Crystal & Space group & Case & Functional & Theoretical E_g [eV] & measured \\
\hline
orthorhombic GeSe & - & ε_biax = -2.4% in the (100) plane, all other strains zero & rev-vdW-DF2 & 0.16 & unstrained GeSe (orthorhombic, Pnma): band gap = 1.16 eV \\
BaHg2P2 & I4/mmm, No. 139 & - & PW91 & 0.00 & - \\
ScSb3Se2Te4 & Pm, No. 6 & - & GW (G0W0 from PBE) & 0.86 & - \\
Ag2VNbO6 & R3 & - & PBE0 & 3.63 & - \\
ordered In0.5Sc0.5N & P3m1, No. 156 & - & hybrid DFT (HSE06) & 2.51 & - \\
Pb2Si4CGe5 & P3m1, No. 156 & - & revPBE & 0.00 & - \\
rock-salt PaN & - & - & DFT (r2SCAN) & 0.00 & - \\
K4ZnPAs & R3m, No. 160 & - & HSE06@PBE & 1.39 & - \\
Sr2ScTaO6 & P4/mmm & - & r2SCAN+rVV10 & 1.71 & - \\
CdI2-type HfSe2 & - & -3% equibiaxial strain in (0001) & DFT-PBE & 0.00 & unstrained HfSe2 (CdI2-type layered hexagonal, P-3m1): band gap = 1.22 eV (single crystal, 300 K, optical absorption) \\
ScBiO3 & Cc, No. 9 & ε_biax = -3.6% in the (100) plane, all other strains zero & DFT-PBE & 2.36 & - \\
InGaO3 & R3c, No. 161 & - & DFT-PBEsol & 1.67 & InGaO3 (β-Ga2O3 type, C2/m): band gap = 3.3 eV (approximate) \\